YTlSTe [R3m] | DFT (r2SCAN) | density: 6.092 g/cm³ | mean distance to the nearest neighbour: 2.971 Å | lattice constant a: 4.221 Å | lattice constant c: 24.00 Å | mean distance from the Tl site to its 7 nearest neighbours: 3.484 Å
Ca$_2$TiPtO$_6$ [I4/m] | SCAN+rVV10 | energy of formation: -2.71 eV/atom
HfS [I4$_1$md], (001) plane strained biaxially by -1% | MACE-MPA-0+D3(BJ) (machine-learned potential) | energy relative to the unstrained cell: 3.638 meV/atom | mean in-plane stress, positive in tension: -3.508 GPa
InSbS$_4$ [I$\bar{4}$] | PET-OMat-S (machine-learned potential) (remark: without LO-TO splitting) | top optical phonon: 359 cm-1
TiCrSi4C6 [Pmm2] | r²SCAN+SOC | density of states within about 0.4 eV of the Fermi level: 0.128 states/eV per atom | largest spin moment on one atom: 2.077 μB | largest orbital moment on one atom, in size: 0.017 μB
TiRuPdGa [I$\bar{4}$m2], lattice parameters set to ZrRuPdGa values | DFT (r2SCAN) | mean distance to the nearest neighbour: 2.756 Å | mean distance from the Ti site to its 12 nearest neighbours: 2.836 Å
TeAsCl [P63mc] | GAM | hole mass (harmonic mean over directions): 0.853 m_e
Al3InPAsSb2 [Amm2] | DFT (r2SCAN) | density: 4.244 g/cm³ | mean distance to the nearest neighbour: 2.515 Å | lattice constant a: 4.237 Å | lattice constant b: 8.411 Å | lattice constant c: 11.97 Å | mean distance from the In site to its 4 nearest neighbours: 2.670 Å
LiLuZn [P$\bar{6}$2m] | hybrid DFT (HSE06) | lowest optical phonon at the zone centre (negative if imaginary): 80.89 cm⁻¹
Ti$_4$SSe$_7$ [P3m1] | r²SCAN+rVV10 | density of states within about 0.4 eV of the Fermi level: 0.302 states/eV per atom
K$_3$Ag$_3$P$_2$ [R$\bar{3}$m] | DFT (r2SCAN) | volume: 26.4 Å³/atom
B$_5$N$_2$As$_3$ [Imm2] | rev-vdW-DF2 (remark: doubtful: it includes the strain energy of another functional's geometry) | energy of formation: -0.05 eV/atom
Mg$_2$CdHgTe$_4$ [P3m1], (0001) plane strained biaxially by -1% | hybrid DFT (HSE06) | theoretical band gap: 1.37 eV
TiTa$_2$B$_4$ [Immm] | DFT (LDA) | density of states within about 0.2 eV of the Fermi level: 0.181 states/eV per atom
Y$_3$Zn$_2$Ga [P4/mmm] | r²SCAN+D3(BJ)-ATM | energy of formation: -0.51 eV/atom
Ag2HgSiSe4 [I-42m], +4.5% shear strain between [110] and [001] | DFT (r2SCAN) (remark: without LO-TO splitting) | top optical phonon: 405 cm-1
La$_2$AgAu$_3$Si$_4$ [C222] | PET-OMat-S (machine-learned potential) | volume: 19.8 Å³/atom
Hf$_3$ZrN [Pm$\bar{3}$m] | MACE-MPA-0 (machine-learned potential) | shear modulus (Hill average): 59.21 GPa | Young's modulus (Hill average): 156.2 GPa | elastic constant C11: 202.7 GPa | elastic constant C12: 114.0 GPa | elastic constant C44: 71.89 GPa | Poisson's ratio (Hill average): 0.319
AgTaO$_3$ [R$\bar{3}$c] | r²SCAN+D3(BJ)-ATM | volume: 12.0 Å³/atom; vs expt.: AgTaO3 (R3c): volume = 12.10 Å³/atom (diffraction)
Mo$_6$IrPt [Pm$\bar{3}$] | HSEsol | density of states within about 0.4 eV of the Fermi level: 0.809 states/eV per atom
BAl$_3$P$_3$As [Pmm2] | DFT (LDA) | hole mass (harmonic mean over directions): 0.309 m_e | shear modulus (Hill average): 53.08 GPa | Young's modulus (Hill average): 135.0 GPa | Poisson's ratio (Hill average): 0.271 | Vickers hardness (empirical estimate): 8.016 GPa
LiAg3I4 [I-42m], +3% biaxial strain in the (001) plane, other dimensions held | DFT (r2SCAN) | lowest optical phonon at the zone centre (negative if imaginary): 29.23 cm⁻¹ | mean electronic relative permittivity: 3.996 | long-wavelength refractive index (mean over directions): 1.999 | birefringence (extraordinary less ordinary index): -0.017
KLaSrF$_6$ [P3] | PET-MAD-S 1.6 (machine-learned potential) (remark: doubtful) | shear modulus (Hill average): 31.33 GPa | Young's modulus (Hill average): 81.78 GPa | elastic constant C11: 107.5 GPa | elastic constant C12: 50.66 GPa | elastic constant C13: 46.58 GPa | elastic constant C33: 127.9 GPa
AlIn3SbAs3 [Pm] | DFT (r2SCAN) | energy of formation: -0.36 eV/atom
HfTi2Mo [Immm] | hybrid DFT (HSE06) | density of states within about 0.2 eV of the Fermi level: 0.741 states/eV per atom | mean Fermi velocity: 3.809 10⁵ m/s
Cd$_4$SSe$_2$Te [R3m] | r²SCAN+SOC | energy of formation: -0.70 eV/atom
Nb$_3$Ru$_6$Mn$_2$Fe [Immm] | DFT-PBEsol | Poisson's ratio (Hill average): 0.320 | longitudinal speed of sound in a polycrystal: 6.069 km/s | transverse speed of sound in a polycrystal: 3.125 km/s | elastic Debye temperature: 429.6 K
Cu2HgSiSe4 [I-42m], -4.5% biaxial strain in the (001) plane | OFR2 | theoretical band gap: 0.28 eV
GaAlS$_2$Se [Cm] | DFT (LDA) | volume: 21.6 Å³/atom
In$_4$P$_3$Sb [R3m] | DFT (LDA) (remark: without LO-TO splitting) | top optical phonon: 324 cm-1
stannite Cu2CdSnS4 [I-42m] | PET-OMAD-S (machine-learned potential) | lowest optical phonon at the zone centre (negative if imaginary): 59.04 cm⁻¹
In$_2$Al$_3$As$_3$Sb$_2$ [Imm2] | DFT-PBEsol | longitudinal speed of sound in a polycrystal: 4.506 km/s | transverse speed of sound in a polycrystal: 2.466 km/s | elastic Debye temperature: 271.8 K